Computed values

Crystal & Symmetry & System & lab value & Theory & Remark & Result \\
\hline
FeOCl & Pmmn & double counting: following, kelvin: 600 & FeOCl (Pmmn): band gap 1.9 eV & PBEsol+DMFT at 600 K, paramagnetic & - & paramagnetic DMFT band gap 4.1 eV; largest long-lived local moment along one axis in paramagnetic DMFT 4.7 μB; max. local √⟨m_z²⟩ (DMFT) 4.74 μB \\
rhombohedral AgCr2S4 & #160 & - & - & r2SCAN+rVV10 & the magnetic order is undecided & maximum local magnetic moment 2.62 μB; μ0M 0.47 T; Fermi-level spin polarization magnitude 93 %; energy gain of the FM state over the most stable alternative spin configuration 1 meV per magnetic atom \\
rhombohedral NaBiGe2O6 & #146 & - & - & r²SCAN & - & volumetric mass density 7.40 g/cm^3; energy above the lowest-energy combination of other phases 131 meV per atom; cohesive energy Ec 4.45 eV/atom \\
rhombohedral VMo4AlC4 & #160 & no spin & - & r²SCAN & - & volumetric mass density 7.60 g/cm^3; cohesive energy Ec 6.36 eV/atom; density of states at the Fermi level 0.40 per eV per atom \\
MgReH9 & R3 & - & - & r²SCAN & - & enthalpy of formation -0.1 eV/atom \\
orthorhombic LiBO2 & #36 & - & LiBO2 (P21/c): optical gap 7.56 eV (vacuum-UV transmission cutoff) & HSE06 & - & calculated band-gap energy 7.0 eV \\
tetragonal BaCd2Bi2 & #139 & - & - & r²SCAN & - & cell volume per atom 33 Å³/atom \\
MgV4O5 & C2/m & - & - & r²SCAN & - & enthalpy of formation -2.4 eV/atom \\
orthorhombic LaCoH5 & #71 & - & - & r²SCAN & - & net magnetization 0.0 Bohr magnetons per atom \\
monoclinic CsCoO2 & #15 & transition: Néel & - & r2SCAN+U fit to orders & - & θCW (fit to energies of magnetic configurations) -1297 K; width of the magnon spectrum from mapping the energies of magnetic orders onto a spin model 151 meV; spin-wave velocity (total-energy mapping) 51.8 km s⁻¹ \\
Laves phase Mg2Cu3Si & - & - & - & r²SCAN & - & volumetric mass density 5.30 g/cm^3; energy above the lowest-energy combination of other phases -74 meV per atom; cohesive energy Ec 3.54 eV/atom; density of states at the Fermi level 0.20 per eV per atom \\
tetragonal AcAuUO6 & #82 & - & - & HSE06 & - & calculated band-gap energy 3.3 eV \\